crystal & space group & case & method & remark & highest optical phonon frequency at Γ [1/cm] & measured \\
\hline
InAl₄P₃As₂ & Imm2 & -1.2% biaxial strain in the (001) plane & PBEsol & without LO-TO splitting & 446 & - \\
zirconium orthogermanate & Cmmm & - & MACE-MPA-0 (machine-learned potential) & without LO-TO splitting & 742 & ZrGeO4 (I41/a): highest zone-centre phonon 802 cm⁻¹ (powder, Raman spectroscopy) \\
TiO2 & Fd-3m & - & HSE06 & without LO-TO splitting & 668 & TiO2 (rutile, P42/mnm): highest zone-centre phonon 826 cm⁻¹ (Raman) \\
Li₂YScSeS₃ & Pm & - & PBEsol & without LO-TO splitting & 332 & - \\
NbPtSi & P4/nmm & - & MACE-MPA-0 (machine-learned potential) & without LO-TO splitting & 373 & - \\
HgSnSe & Cmme & +1% biaxial strain in the (001) plane & LDA & without LO-TO splitting & 137 & - \\
Zr₂Ir₃Cd₂ & R-3m & - & HSE06 & without LO-TO splitting & 204 & - \\
LiZn₂AlSe₄ & I-42m & - & HSE06 & without LO-TO splitting & 368 & - \\
yttrium digermanate & C2/m & - & r²SCAN+D3(BJ) & without LO-TO splitting & 969 & - \\
SrCuP & F-43m & - & PBEsol & without LO-TO splitting & 269 & - \\
SrMg₂N₂ & P-3m1 & - & PET-OMAD-S (machine-learned potential) & without LO-TO splitting & 494 & - \\
B3P2Sb & Imm2 & - & PBEsol & without LO-TO splitting & 791 & - \\
AuAlS₂ & P2/c & +0.75% uniaxial strain along [001] & HSE06 & without LO-TO splitting & 442 & - \\
CsAlSi & P-6m2 & - & PET-MAD-S 1.6 (machine-learned potential) & without LO-TO splitting & 434 & - \\
LaScNi2Ga2 & P-3m1 & - & MACE-MPA-0 (machine-learned potential) & without LO-TO splitting & 221 & - \\
Ti₂Pt₂GeSi & P-4m2 & - & PET-OMAD-S (machine-learned potential) & without LO-TO splitting & 342 & - \\